Calculated properties

[MACE-MPA-0 (machine-learned potential)] monoclinic hafnium oxide: bulk modulus = 206 GPa; vs expt.: bulk modulus 195 GPa (X-ray diffraction under pressure)
[LDA] tetragonal magnesium zirconate (P4mm, no. 99): calculated lowest direct bandgap = 2.436 eV
[LDA] trigonal ordered Sc0.25Al0.75N (P3m1, no. 156) (remark: doubtful: it includes the strain energy of another functional's geometry): enthalpy of formation = -1.94 eV per atom
[SevenNet-l3i5 (machine-learned potential)] cubic KCaZrBiO6 (F-43m, no. 216): enthalpy of formation = -2.10 eV per atom